Simulation summary

formula; symmetry; experiment; functional; remark; magnetic moment per atom [μB per atom]
Zr3SiO8; #121; -; LDA; -; 0.00
SbSiTe3; #148; -; r²SCAN; -; 0.00
sodium hexahydroxogermanate (Na2Ge(OH)6); #147; -; r²SCAN; -; 0.00
NiMn3Nb2; #194; -; r²SCAN; -; 0.00
hafnium dodecaboride (HfB12); #225; -; r²SCAN; -; 0.00
MnZn3Se4; #215; -; r²SCAN; -; 0.00
gamma-lithium metaborate; -; -; r2SCANh; -; 0.00
ZnHg2MgSe4; #82; -; r²SCAN; -; 0.00
Zn2Na2Si2O7; #40; -; HSE06; -; 0.00
GaW2C; #194; -; r²SCAN; -; 0.00
TiSe3; P21/m; -; r2SCAN+rVV10; -; 0.00
V3Mn2O8; #159; -; r2SCAN+U; the magnetic order is undecided; 1.00
CuHo2KSe4; #63; -; r²SCAN; 4f moments left out; 0.00
Al2SiO5; #141; -; r²SCAN; -; 0.00
VCs6F12; #148; -; r²SCAN; the magnetic order is undecided; 0.05
Ca3BiO; Pm-3m; -; r2SCAN+rVV10; the magnetic order is undecided; 0.04
ordered Hg0.25Cd0.75; #194; -; r²SCAN; -; 0.00
La3IrSi2; Pnma; -; r²SCAN; -; 0.00
MnCu4S4; #121; -; r²SCAN; -; 0.33
ZrY2O5; #36; -; r²SCAN; -; 0.00
PbSnSe2; R-3m; -; r²SCAN; -; 0.00
PtFeO4; #65; -; r2SCAN+U; -; 0.00
neodymium niobate (NdNbO4); #15; -; r²SCAN; 4f moments left out; 0.00
GdHfB4; P6/mmm; -; r²SCAN; -; 0.00
Sn2In2Rb; #139; -; r2SCAN+rVV10; -; 0.00
Cd3Na13; #38; -; r2SCAN+rVV10; -; 0.00
SbAs3Te6; #11; -; r2SCAN+D4; -; 0.00
HfAg2Te3; #12; -; r2SCAN+rVV10; -; 0.00
TaZr5C6; #12; -; r²SCAN; -; 0.00
CuPt2Zr; #123; -; r²SCAN; -; 0.00
ThHg6; R-3; -; r²SCAN; -; 0.00
Y2Mn2O7; Fd-3m; saturation moment per atom = 0.4818 μB (powder, 5 K, magnetization versus field); r2SCAN+U; -; 0.55